Q: What does HSE12s give for intermetallic HfNi₅ in Cmmm, No. 65 (at the lattice parameters of HfPd₅)?
A: The computed energy band gap is 0.00 eV.

Task: estimate the HSEsol result for intermetallic TiIr₄Al₅ in P4/mmm, No. 123.
Answer: computed energy band gap 0.00 eV

Task: estimate the r2SCAN+SOC result for intermetallic Zr₂AgAl in P4/mmm, No. 123 (+1% strain applied along the [110] axis).
Answer: computed energy band gap 0.00 eV

Task: estimate the DFT-PBEsol result for Mg4Hg2TeS5 in P1.
Answer: computed energy band gap 1.28 eV

Task: estimate the HSE12 result for zinc cyanamide in R3̄m, No. 166.
Answer: computed energy band gap 3.78 eV
In experiments on ZnCN2 (I-42d), the band gap is 4.32 eV (indirect gap).

Q: What does hybrid DFT (HSE06) give for Rb₃RhH₆ (rubidium rhodium hydride) in Fm3̄m, No. 225 (-1.6% strain applied along the [110] axis)?
A: The computed energy band gap is 4.60 eV.

Task: estimate the HISS+SOC result for Ta4Cr3 in P6/mmm (+3.6% uniaxial strain along [0001]).
Answer: computed energy band gap 0.00 eV

Q: What does DFT-PBEsol give for NaLaSn₂O₆ (sodium lanthanum tin oxide) in R3, No. 146?
A: The computed energy band gap is 2.21 eV.

Q: What does DFT (r2SCAN) give for AlBP2 in R3m (+1% uniaxial strain along [0001])?
A: The computed energy band gap is 0.78 eV.

Q: What does DSH give for CaHg2Zn2S5 in R3m?
A: The computed energy band gap is 2.16 eV.

Q: What does hybrid DFT (HSE06) give for CsLiSnBr₄Cl₂ in C2, No. 5?
A: The computed energy band gap is 3.34 eV.

Q: What does DFT (r2SCAN) give for Si₂GeSn in R3m, No. 160 (biaxially strained by +0.8% in the (0001) plane)?
A: The computed energy band gap is 0.18 eV.

Task: estimate the hybrid DFT (HSE06) result for VW₂S₄ (vanadium tungsten sulfide) in C2/m, No. 12.
Answer: computed energy band gap 0.00 eV

Q: What does r2SCAN+D3(BJ)+SOC give for TaZnBi in I4/mmm?
A: The computed energy band gap is 0.00 eV.

Q: What does PBEsol+DMFT give for intermetallic Co₄CuAgAl₂ in Cmmm, No. 65 (biaxially strained by +1.5% in the (001) plane)?
A: The computed energy band gap is 0.00 eV.

Task: estimate the hybrid DFT (HSE06) result for SrLaNS in R3m, No. 160 (at the lattice parameters of CaLaNS).
Answer: computed energy band gap 2.47 eV

Q: What does hybrid DFT (HSE06) give for Be₂Hg₂STe₃ in Pmm2, No. 25?
A: The computed energy band gap is 0.97 eV.

Q: What does hybrid DFT (HSE06) give for IrPdO₂ (iridium palladium oxide) in R3̄m, No. 166?
A: The computed energy band gap is 0.00 eV.

Task: estimate the DFT (r2SCAN) result for TaRhAl in Imma (on the lattice of TaCuAl).
Answer: computed energy band gap 0.00 eV

Task: estimate the OFR2 result for WC-type zirconium monotelluride (+0.75% strain applied along the [112̄0] axis).
Answer: computed energy band gap 0.00 eV

Q: What does TM give for Mo₆GaGe (molybdenum gallium germanide) in Pm3̄, No. 200?
A: The computed energy band gap is 0.00 eV.

Task: estimate the hybrid DFT (HSE06) result for Ir₃Pd₃Ge₂Si in Amm2, No. 38.
Answer: computed energy band gap 0.00 eV

Q: What does hybrid DFT (HSE06) give for SrAg₂P (strontium silver phosphide) in I4̄m2, No. 119?
A: The computed energy band gap is 0.00 eV.

Task: estimate the hybrid DFT (HSE06) result for Cd₂HgS₂Te in P3m1, No. 156.
Answer: computed energy band gap 0.31 eV

Task: estimate the hybrid DFT (HSE06) result for TlInCl₃ (thallium indium chloride) in R3, No. 146.
Answer: computed energy band gap 2.68 eV

Task: estimate the HISS result for LuSbO₄ in I4₁/a, No. 88.
Answer: computed energy band gap 5.59 eV

Q: What does AM05 give for intermetallic MoPt₄ in I4/m, No. 87?
A: The computed energy band gap is 0.00 eV.

Task: estimate the hybrid DFT (HSE06) result for BeCdSeTe in Pmm2, No. 25 (+1.5% strain applied along the [001] axis).
Answer: computed energy band gap 1.78 eV

Q: What does DD-PBE0 give for Ag₃NbSe₄ (silver niobium selenide) in P4̄3m, No. 215?
A: The computed energy band gap is 2.55 eV.

Q: What does DD-r2SCANH give for YAgTe₂ (yttrium silver telluride) in P2₁2₁2₁, No. 19?
A: The computed energy band gap is 1.46 eV.

Task: estimate the hybrid DFT (HSE06) result for In₃GaPAs₃ in P3m1, No. 156.
Answer: computed energy band gap 0.52 eV

Q: What does hybrid DFT (HSE06) give for LaLuCu₂O₂Se₂ in P4mm, No. 99?
A: The computed energy band gap is 2.07 eV.